Calculations on monoclinic indium niobate (+1.5% uniaxial strain along [010]) with r2SCAN yield a volume of 12 Å³/atom. In experiments on unstrained InNbO4 (P2/c), the volume is 11.96 Å³/atom (diffraction).
With r²SCAN+D3(BJ), we obtain for SnHfS$_2$Se$_2$ (C2/m) a volume of 25 Å³/atom.
Calculations on La2Au6Al (P-3m1) (+1.6% uniaxial strain along [0001]) with MACE-MPA-0 (machine-learned potential) yield a volume of 22 Å³/atom.
Calculations on Pb$_3$Hg$_5$S$_8$ (P3m1) with PET-OMat-S (machine-learned potential) yield a volume of 30 Å³/atom.
Calculations on SrH$_2$ (strontium hydride) (P6$_3$/mmc) with SCAN yield a volume of 14 Å³/atom. In experiments on SrH2 (Pnma), the volume is 14.93 Å³/atom (293 K, diffraction).
Calculations on Ga2TeSe (P-3m1) (P-3m1 order with 0% unlike pairs) with MACE-MPA-0+D3(BJ) (machine-learned potential) yield a volume of 27 Å³/atom.
Calculations on CaLa$_2$CoBi (Imma) (-1% biaxial strain in the (001) plane) with PBEsol yield a volume of 28 Å³/atom.
With PET-OMAD-S (machine-learned potential), we obtain for Ag$_4$Ge (P4/nbm) a volume of 18 Å³/atom.
With SCAN, we obtain for Rb$_2$CuCl$_3$ (I4/mmm) a volume of 29 Å³/atom.
Calculations on SrYAgSe3 (Cmcm) (+1% biaxial strain in the (100) plane) with MACE-MPA-0 (machine-learned potential) yield a volume of 26 Å³/atom.
Calculations on 3R-LaCuO$_2$ with PET-MAD-S 1.6+D3(BJ) (machine-learned potential) yield a volume of 18 Å³/atom. As measured, it has a volume of 18.10 Å³/atom (diffraction).
Calculations on Sr2Cu2Al (R-3m) (+1.2% biaxial strain in the (0001) plane) with PET-OMat-S (machine-learned potential) yield a volume of 30 Å³/atom.
With PET-OMat-S (machine-learned potential), we obtain for Mn$_4$ZrFe$_5$ (P4/mmm) (at 6 GPa) a volume of 12 Å³/atom.
With r²SCAN+D3(BJ)-ATM, we obtain for CS14 (R-3m) (at 1 GPa) a volume of 24 Å³/atom. Experiment gives CS14 (R-3m) at ambient pressure a volume of 25.30 Å³/atom (diffraction).
Calculations on C$_{26}$H$_{12}$Br$_4$GaS$_{14}$ (P2$_1$/m) (-0.8% biaxial strain in the (001) plane) with HSE06+D3(BJ) yield a volume of 15 Å³/atom. Measurements on unstrained C26H12Br4GaS14 (P21/m) find a volume of 16.26 Å³/atom (298 K, diffraction).
Calculations on Mg3GeO (Pm-3m) with MACE-MPA-0 (machine-learned potential) yield a volume of 16 Å³/atom.
With PET-OMat-S (machine-learned potential), we obtain for Cu$_3$Bi (I4/mmm) a volume of 16 Å³/atom.
With PBEsol, we obtain for A15 Mo$_3$Ge (at 1.5 GPa) a volume of 15 Å³/atom.
Calculations on Ti$_2$TaNb$_5$ (P4$_2$/mmc) with PBEsol yield a volume of 17 Å³/atom.
With r²SCAN+D3(BJ), we obtain for HfSn2SSe5 (P3m1) (-1.5% uniaxial strain along [1-100]) a volume of 25 Å³/atom.
Calculations on Pd$_2$ScTe$_3$ (P-3m1) with MACE-MPA-0 (machine-learned potential) yield a volume of 25 Å³/atom.
With PET-MAD-S 1.6 (machine-learned potential), we obtain for MoWO$_6$ (P4mm) (-1% biaxial strain in the (001) plane) a volume of 14 Å³/atom.
With MS-B86bl, we obtain for ordered Mg0.25Cd0.75Se0.25S0.25Te0.5 (Cm, #8) a volume of 31 Å³/atom.
With HSE06, we obtain for AsInPbCl$_6$ (P312) a volume of 33 Å³/atom.
Calculations on Ba$_2$RhAu (R3m) with PET-OMat-S (machine-learned potential) yield a volume of 40 Å³/atom.
With PBEsol, we obtain for Y$_2$NiCu (P2$_1$/m) a volume of 20 Å³/atom.
Calculations on Nb$_6$NiAu (Pm-3) with PBEsol yield a volume of 17 Å³/atom.
Calculations on MgNiN (P4/mmm) with vdW-DF3-opt1 yield a volume of 11 Å³/atom.
With HSE12, we obtain for Mn$_2$CoGe (P4/mmm) (+3% biaxial strain in the (001) plane) (remark: doubtful: it relaxed to a cell whose proportions differ from the given one's by over 8%) a volume of 16 Å³/atom.
Calculations on SrCu2O2 (I41/amd) with PBEsol yield a volume of 14 Å³/atom.
Calculations on Y$_5$Cu$_4$Ga (P4/mmm) (at 4 GPa) with PBEsol yield a volume of 20 Å³/atom.
With r2SCAN, we obtain for Cs$_2$PbTe$_2$ (Ibam) a volume of 52 Å³/atom.